DFT results

Al₃BAs₄ [Amm2, no. 38] was studied in HSEsol, where its theoretical bandgap energy equals 1.2 eV.
LiCdPSe₄ [I-4, no. 82] was studied in DD-RSH-CAM, where its theoretical bandgap energy equals 3.3 eV.
Within DD-r2SCANH, CdBe₇S₅Se₃ [P3m1, no. 156] is found to have a theoretical bandgap energy of 3.4 eV.
Within DFT (PBEsol), ordered Hf₀.₅Zr₀.₅O₂ [I-4m2, no. 119] (+1.5% biaxial strain parallel to (001)) is found to have a theoretical bandgap energy of 3.8 eV.
monoclinic Cu₂SiS₃ (+3.6% [001] uniaxial strain, lateral dimensions fixed) was studied in PBE0, where its theoretical bandgap energy equals 2.9 eV. In the lab, unstrained Cu2SiS3 (Cc) shows a band gap of 2.56 eV (powder).
Within TASK, Lu2C3N6 [R32] is found to have a theoretical bandgap energy of 5.1 eV.
monoclinic ZrO₂ [P2₁/c, no. 14] was studied in PBEsol0, where its theoretical bandgap energy equals 5.9 eV. As measured, it has a band gap of 5.5 eV.
Na2PdC2 [P-3m1] was studied in HSE12s, where its theoretical bandgap energy equals 1.5 eV. As measured, it has a smallest direct gap of 2.09 eV (powder, diffuse reflectance).
LaHf₂Zn [P4/mmm, no. 123] was studied in AM05, where its theoretical bandgap energy equals 0.0 eV.
Within GFN1-xTB (tight binding), SnGe3Si6 [R3m] (-1.2% biaxial strain in the (0001) plane) is found to have a theoretical bandgap energy of 0.0 eV.
InGaSb₂Se₂ [Pm, no. 6] was studied in HSE06+D3(BJ), where its theoretical bandgap energy equals 1.3 eV.
Within evGW@r2SCAN, RbLaIn₂Br₆ [R3, no. 146] is found to have a theoretical bandgap energy of 5.9 eV.
NbVAl6 [P4/mmm] was studied in r2SCAN+SOC, where its theoretical bandgap energy equals 0.0 eV.
AgTl₂AsS₂ [I-4m2, no. 119] (1 GPa) was studied in r2SCAN+D4, where its theoretical bandgap energy equals 0.0 eV.
Within DFT-LDA, TiCoGe [P-62m] (-3.6% uniaxial strain along [11-20]) is found to have a theoretical bandgap energy of 0.0 eV.
Ag₂HgGeS₂Te₂ [C2, no. 5] was studied in DFT-LDA (remark: doubtful: the gap is so narrow that the bands may be crossed or inverted), where its theoretical bandgap energy equals 0.1 eV.
Ag2HgSnS4 [I-42m] (-0.5% uniaxial strain along [001]) was studied in HSE06 hybrid DFT, where its theoretical bandgap energy equals 1.0 eV. As measured, unstrained Ag2HgSnS4 (orthorhombic) has a band gap of 1.45 eV (77 K).
Within AM05, ZrTaNb₂Ge₂ [P4mm, no. 99] is found to have a theoretical bandgap energy of 0.0 eV.
Within r2SCAN0, Sb₄Se₄BrCl₃ [P3m1, no. 156] (-3.6% [1-100] uniaxial strain) is found to have a theoretical bandgap energy of 2.3 eV.
Nb₄GaSi [I422, no. 97] was studied in HSE06 hybrid DFT, where its theoretical bandgap energy equals 0.0 eV.
RaAl₂Br₆ [R3, no. 146] was studied in HSE06+D3(BJ), where its theoretical bandgap energy equals 4.3 eV.
Cd₄ZnHgSe₆ [P1, no. 1] was studied in evGW0@PBEsol, where its theoretical bandgap energy equals 0.9 eV.
Within HSE06 hybrid DFT, YScAg₂ [P4/mmm, no. 123] is found to have a theoretical bandgap energy of 0.0 eV.
Ga3As2Sb [P63mc] was studied in HISS, where its theoretical bandgap energy equals 0.6 eV.